DFT results

According to GLLB-SC, PtS4Sn in P3m1 has a computed largest eigenvalue gap in the neighborhood of the Fermi level of 1.462 eV and a computed energy gap between occupied and unoccupied states of 1.462 eV.
At the AM05 level, ScInN2 in R-3m shows a computed largest eigenvalue gap in the neighborhood of the Fermi level of 0.951 eV and a computed energy gap between occupied and unoccupied states of 0.951 eV.
At the PBEsol level, a neutral O self-interstitial (O_i) in Ag2BiO3 in Pc (cell size N_atoms = 24) shows a computed largest eigenvalue gap in the neighborhood of the Fermi level of 0.974 eV and a computed energy gap between occupied and unoccupied states of 0.000 eV. Measurements on Ag2BiO3 (Pnn2) find an optical gap of 1.25 eV (roughly, at an unstated temperature, by spectroscopic ellipsometry, on a polycrystal).
According to r²SCAN, In2S4Zn in I41/amd has a computed largest eigenvalue gap in the neighborhood of the Fermi level of 1.985 eV and a computed energy gap between occupied and unoccupied states of 1.985 eV. As measured, In2S4Zn (phase not stated) has a band gap of 2.6 eV (single crystal, photoelectric measurements).
According to PBE, NbO8TaY2 in P1 has a computed largest eigenvalue gap in the neighborhood of the Fermi level of 2.747 eV and a computed energy gap between occupied and unoccupied states of 2.747 eV.
According to r²SCAN0, a Ca substitutional on Sr (CaSr) in EuGe2-type Ge2Sr (1 out of 9) has a computed largest eigenvalue gap in the neighborhood of the Fermi level of 0.905 eV and a computed energy gap between occupied and unoccupied states of 0.905 eV.
At the PBE level, a neutral vacant Mo site (VMo) in Ba2CaMoO6 in I4/m (cell size N_atoms = 40) shows a computed largest eigenvalue gap in the neighborhood of the Fermi level of 1.563 eV and a computed energy gap between occupied and unoccupied states of 0.022 eV.
According to HSE06@PBE, a neutral Te interstitial in Mo2SeTe3 in P3m1 (24-atom cell) (remark: doubtful: the cells may differ in a second way, such as a distortion that only some of them made, so their differences needn't come from the stated change) has a computed largest eigenvalue gap in the neighborhood of the Fermi level of 0.842 eV and a computed energy gap between occupied and unoccupied states of 0.842 eV.
According to HSE06@PBE, HfO8Si3 in C2/m has a computed largest eigenvalue gap in the neighborhood of the Fermi level of 5.513 eV and a computed energy gap between occupied and unoccupied states of 5.513 eV.
At the rSCAN level, a neutral O self-interstitial (O_i) in O7Sc2SiTi in Cm (cell size N_atoms = 33) shows a computed largest eigenvalue gap in the neighborhood of the Fermi level of 4.043 eV and a computed energy gap between occupied and unoccupied states of 4.043 eV.
At the PBE level, ordered Sn0.2Si0.8C in R3m shows a computed largest eigenvalue gap in the neighborhood of the Fermi level of 1.066 eV and a computed energy gap between occupied and unoccupied states of 1.066 eV.
According to HSE06, a neutral interstitial H atom (H_i) in ordered Hf0.5Ti0.5O2 in Pc (cell size N_atoms = 24) has a computed largest eigenvalue gap in the neighborhood of the Fermi level of 3.111 eV, a computed energy gap between occupied and unoccupied states of 1.477 eV, a M_tot per cell of 1 Bohr magnetons and a maximum local spin moment of 0.619 Bohr magnetons. Measurements on Hf0.5Ti0.5O2 (orthorhombic, Pbcn) find an optical gap of 3.42 eV (nanostructure, nanocrystalline sputtered film, allowed indirect transition, optical transmission).
At the PBEsol level, a neutral vacant Sc site (VSc) (site 1 of 2) in N5Sc4Y in C2/m (cell size N_atoms = 30) (remark: doubtful: the moment doesn't fit the electron count, so bands are partly filled on this k-mesh) shows a computed largest eigenvalue gap in the neighborhood of the Fermi level of 0.456 eV and a computed energy gap between occupied and unoccupied states of 0.000 eV.
According to PBEsol, an As substitutional on Te (AsTe) in wurtzite MgTe (1 out of 18) has a computed largest eigenvalue gap in the neighborhood of the Fermi level of 2.284 eV and a computed energy gap between occupied and unoccupied states of 0.000 eV. Measurements on undoped MgTe (β, wurtzite, P63mc) find a band gap of 3.49 eV (direct).
At the HSE06@PBE level, a neutral Te self-interstitial (Te_i) in ordered CdSe0.5Te0.5 in P-4m2 (cell size N_atoms = 32) shows a computed largest eigenvalue gap in the neighborhood of the Fermi level of 1.246 eV and a computed energy gap between occupied and unoccupied states of 1.246 eV.
At the PBE0@PBE level, a P substitutional on O (PO) in Al2O3 in R-3 (1 out of 24) shows a computed largest eigenvalue gap in the neighborhood of the Fermi level of 2.846 eV, a computed energy gap between occupied and unoccupied states of 2.728 eV, a M_tot per cell of 1 Bohr magnetons and a maximum local spin moment of 0.277 Bohr magnetons. Experimentally, undoped Al2O3 (α, R-3c) has a band gap of 8.8 eV (direct).
At the r²SCAN+D3(BJ) level, a neutral H self-interstitial (H_i) in ordered Rb0.5K0.5H in R-3m (cell size N_atoms = 28) shows a computed largest eigenvalue gap in the neighborhood of the Fermi level of 2.424 eV and a computed energy gap between occupied and unoccupied states of 0.932 eV.
At the LDA level, a neutral vacant As site (VAs) in CuAu-I Al0.5Ga0.5As (cell size N_atoms = 32) shows a computed largest eigenvalue gap in the neighborhood of the Fermi level of 0.466 eV and a computed energy gap between occupied and unoccupied states of 0.000 eV.
At the HSE06@PBE level, a neutral vacant Te site (VTe) in ordered PbS0.5Te0.5 in R-3m (cell size N_atoms = 28) shows a computed largest eigenvalue gap in the neighborhood of the Fermi level of 0.412 eV and a computed energy gap between occupied and unoccupied states of 0.402 eV.
According to r²SCAN, Bi substituting for Pb in a sheet of PbFI (under +1.5% of biaxial strain in its plane, 1 in 8) (remark: doubtful) has a computed largest eigenvalue gap in the neighborhood of the Fermi level of 1.287 eV.
At the LDA level, S3Zr in P21/m (ε_biaxial = +2%, strain plane (001)) shows a computed largest eigenvalue gap in the neighborhood of the Fermi level of 1.135 eV and a computed energy gap between occupied and unoccupied states of 1.135 eV. In experiments on unstrained S3Zr (ZrSe3 type, P21/m), the optical gap is 2.08 eV (single crystal, indirect exciton gap, E perpendicular to b, optical absorption).
According to PBE0@PBE, BaGaLaO4 in I4mm has a computed largest eigenvalue gap in the neighborhood of the Fermi level of 5.614 eV and a computed energy gap between occupied and unoccupied states of 5.614 eV.
According to HSE06, a Sn substitutional on Ga (SnGa) in ordered Ga0.75Al0.25N in P-43m (with 8.33% tin) has a computed largest eigenvalue gap in the neighborhood of the Fermi level of 3.053 eV and a computed energy gap between occupied and unoccupied states of 0.000 eV. Experimentally, Ga0.75Al0.25N (alloy, P63mc) has a band gap of 3.95 eV (film, 106 nm, 300 K, spectroscopic ellipsometry).
At the HSE06@PBE level, Ga5InN6 in R3 shows a computed largest eigenvalue gap in the neighborhood of the Fermi level of 2.616 eV and a computed energy gap between occupied and unoccupied states of 2.616 eV.
At the r²SCAN+D4 level, a S substitutional on N (SN) (next to 3 Al and 1 Ga) in Al2Ga3InN6 in Cm (1 out of 18) shows a computed largest eigenvalue gap in the neighborhood of the Fermi level of 1.992 eV and a computed energy gap between occupied and unoccupied states of 0.000 eV.
At the HSE03 level, CsO4Re in Fddd shows a computed largest eigenvalue gap in the neighborhood of the Fermi level of 5.244 eV and a computed energy gap between occupied and unoccupied states of 5.244 eV.
According to HSEsol, a freestanding sheet of ordered GeS0.5Se0.5 has a computed largest eigenvalue gap in the neighborhood of the Fermi level of 1.479 eV and a computed energy gap between occupied and unoccupied states of 1.479 eV.
At the HSE06 level, a neutral H interstitial in 2H-WSe2 in P63/mmc (under +0.8% of biaxial strain in the (0001) plane, 24-atom cell) shows a computed largest eigenvalue gap in the neighborhood of the Fermi level of 0.665 eV and a computed energy gap between occupied and unoccupied states of 0.000 eV. When undoped WSe2 (P63/mmc) is measured, the band gap is 1.22 eV (indirect).
At the HSE06 level, a neutral Ti self-interstitial (Ti_i) in Hf2O8TiZr in P-42m (cell size N_atoms = 24) shows a computed largest eigenvalue gap in the neighborhood of the Fermi level of 3.070 eV and a computed energy gap between occupied and unoccupied states of 1.182 eV.
At the vdW-DF2 level, a neutral As vacancy (site 1 of 2) in Ga5P2As3 in I-4m2 (30-atom cell) shows a computed largest eigenvalue gap in the neighborhood of the Fermi level of 0.567 eV and a computed energy gap between occupied and unoccupied states of 0.000 eV. Experiment gives undoped GaAs0.6P0.4 (alloy, F-43m) a band gap of 1.91 eV (300 K).
According to HSE06@PBE, NASICON-type O12P3RbSn2 has a computed largest eigenvalue gap in the neighborhood of the Fermi level of 5.587 eV and a computed energy gap between occupied and unoccupied states of 5.587 eV.
According to PBE, a neutral vacant Al site (VAl) in ordered Sc0.25Al0.75N in Pm-3m (cell size N_atoms = 32) has a computed largest eigenvalue gap in the neighborhood of the Fermi level of 2.215 eV and a computed energy gap between occupied and unoccupied states of 0.000 eV.